Cu3(SeO3)2Cl2 (C2/m): calculated and measured properties

Volume
- expt.: 15.19 Å³/atom (292 K, diffraction)
- calculated, r²SCAN+U+rVV10: 14.95 Å³/atom
- calculated, r²SCAN+rVV10: 15 Å³/atom